Ga2BP2Sb (space group P3m1) / RPBE / V/N 21.2 Å³ per atom
WMoN2 (space group P-6m2), under biaxial strain of -1.2% in the (0001) plane / PET-OMat-S (machine-learned potential) / V/N 10.0 Å³ per atom
TiNbAl6 (space group C2/m), under biaxial strain of -3.6% in the (100) plane / PET-MAD-S 1.6 (machine-learned potential) / V/N 14.8 Å³ per atom
Mg2AsF (space group R-3m), at 10 GPa / DFT-PBEsol / V/N 14.4 Å³ per atom
Cu3Au-type PdCu3, under biaxial strain of +2% in the (001) plane / MEAM (force field) / V/N 12.2 Å³ per atom; vs experiment: unstrained PdCu3 (Pm-3m): volume 12.56 Å³/atom (diffraction)
GeSi2O6 (space group C222), +3% uniaxial strain parallel to [010] / DFT-PBE / V/N 15.0 Å³ per atom
BaSrNiO3 (space group Imm2) / DFT-PBEsol / V/N 15.2 Å³ per atom
Bi2TiFeO6 (space group Amm2) / MACE-MPA-0 (machine-learned potential) / V/N 16.0 Å³ per atom
rock-salt NbC (space group Fm-3m) / DFT-PBE / V/N 11.4 Å³ per atom; vs experiment: volume 11.16 Å³/atom (diffraction)
HoCo4B (space group P6/mmm) / DFT-PBE / V/N 12.3 Å³ per atom
Cd4SSe3 (space group Cm), +1% uniaxial strain parallel to [010] / AM05 / V/N 27.8 Å³ per atom
AlSb (space group F-43m) / DFT (LDA) / V/N 28.8 Å³ per atom; vs experiment: volume 28.86 Å³/atom (diffraction)
BiSb (space group P6_3mc) / PET-OMat-S (machine-learned potential) / V/N 41.4 Å³ per atom
BaSrTi2O6 (space group Cm) / rigid-ion Morse (force field) (remark: doubtful) / V/N 12.4 Å³ per atom
TiSiC2 (space group R3m), +1% uniaxial strain parallel to [0001] / PET-OMat-S (machine-learned potential) / V/N 12.0 Å³ per atom
cubic Ag2O (space group Pn-3m) / vdW-DF-cx / V/N 17.9 Å³ per atom; vs experiment: volume 17.50 Å³/atom (diffraction)
Li6CuAl (space group P-6m2) / DFT (LDA) / V/N 15.1 Å³ per atom
Si5Ge2Sn3 (space group R3m), under biaxial strain of -1.5% in the (0001) plane / DFT-PBEsol / V/N 23.9 Å³ per atom
InGa3Sb4 (space group P3m1) / DFT (LDA) / V/N 29.3 Å³ per atom
InGaP2 (space group R-3m) / DFT-PBE / V/N 19.2 Å³ per atom
pyrochlore La2Ti2O7 (space group Fd-3m), +1.5% uniaxial strain along [110] / DFT-PBE / V/N 13.2 Å³ per atom; vs experiment: unstrained La2Ti2O7 (P21): volume 12.65 Å³/atom (diffraction)
BaW6O18 (space group P6mm) / DFT-PBEsol / V/N 14.5 Å³ per atom
Ga2PAs (space group P3m1), P3m1 ordered phase, 17% dissimilar pairs / PET-OMat-S (machine-learned potential) / V/N 22.3 Å³ per atom
hcp Ni (space group P6_3/mmc), at 4.5 GPa / SevenNet-l3i5 (machine-learned potential) / V/N 10.6 Å³ per atom; vs experiment: Ni (Fm-3m) at ambient pressure: volume 10.94 Å³/atom (diffraction)
KCdCl3 (space group Pm-3m) / PW91 / V/N 29.0 Å³ per atom
LaBiAl2O6 (space group P-3m1) / MACE-MPA-0 (machine-learned potential) / V/N 13.4 Å³ per atom
TaAl (space group Cmmm) / rev-vdW-DF2 / V/N 16.7 Å³ per atom
Sc2AlIn3N6 (space group P1) / DFT-PBEsol / V/N 14.3 Å³ per atom
RuCr2O6 (space group P42/mnm) / PBE+U / V/N 10.5 Å³ per atom
Ba3Cd2Sb4 (space group C2/m), +2% uniaxial strain parallel to [010] / DFT-PBE / V/N 36.3 Å³ per atom; vs experiment: unstrained Ba3Cd2Sb4 (C2/m): volume 34.31 Å³/atom (120 K, diffraction)
Y2InN3 (space group Immm) / MACE-MPA-0+D3(BJ) (machine-learned potential) / V/N 13.9 Å³ per atom
InGaAsSb (space group Pm) / PET-OMAD-S (machine-learned potential) / V/N 28.4 Å³ per atom